First-principles data

With r2SCAN+rVV10, we obtain for Cs3RbAu2As2 [Pm] a computed band gap of 0.97 eV.

With HSE, we obtain for RbNpMoO6 [C2/m] a computed band gap of 0.31 eV.

With r2SCAN+rVV10, we obtain for NaTl3In2Br6 [C2/m] a computed band gap of 2.00 eV.

Calculations on Na2CrTi2S6 [C2/m] with r²SCAN yield a computed band gap of 0.29 eV.

With HSE, we obtain for FePa2S6 [P2_1/c] a computed band gap of 1.27 eV.

With HSE, we obtain for Na3VCl6 [C2] a computed band gap of 3.01 eV.

Calculations on CaRu2Al10 [Cmcm] with r²SCAN yield a computed band gap of 0.00 eV.

With HSE, we obtain for K2PmSmS4 [P2/m] (remark: 4f levels left out) a computed band gap of 3.13 eV.

Calculations on Ti2TaMn2 [Cmcm] with r²SCAN yield a computed band gap of 0.00 eV.

With r2SCAN+rVV10, we obtain for Rb2CaCd2S4 [C2/m] a computed band gap of 2.21 eV.

Calculations on C16H12FIO2S [P-1] with r2SCAN+rVV10 yield a computed band gap of 3.51 eV.

Calculations on LuAgSn [P6_3mc] with HSE yield a computed band gap of 0.00 eV.

With r²SCAN, we obtain for Zn3Ga6Sn [Cmc2_1] a computed band gap of 0.00 eV.

Calculations on V5Sb(PO4)6 [P1] with HSE yield a computed band gap of 1.48 eV.

Calculations on SrInIrO6 [P-31c] with HSE yield a computed band gap of 0.63 eV.

With HSE, we obtain for K2Fe(CO3)(PO4) [P2_1/m] a computed band gap of 3.51 eV.

With HSE, we obtain for Cs3Sr2UTe6 [C2/m] a computed band gap of 1.54 eV.

Calculations on Sr11InSb9 [Iba2] with HSE yield a computed band gap of 1.40 eV.

Calculations on C2P4O4S4F4 [P2/c] with r2SCAN+rVV10 yield a computed band gap of 4.20 eV.

With HSE, we obtain for Tl2PbSnF6 [P1] a computed band gap of 3.82 eV.

Experiment gives NaFe4Sb12 (Im-3) a band gap of 0 eV (a metal, no gap). With r²SCAN, we obtain for NaFe4Sb12 skutterudite a computed band gap of 0.00 eV.

With HSE, we obtain for SrInAsO [P6_3mc] a computed band gap of 1.72 eV.

Calculations on NaVSe2 [R-3m] with HSE yield a computed band gap of 0.86 eV.

Calculations on BiSbAs2 [R3m] with HSE yield a computed band gap of 0.00 eV.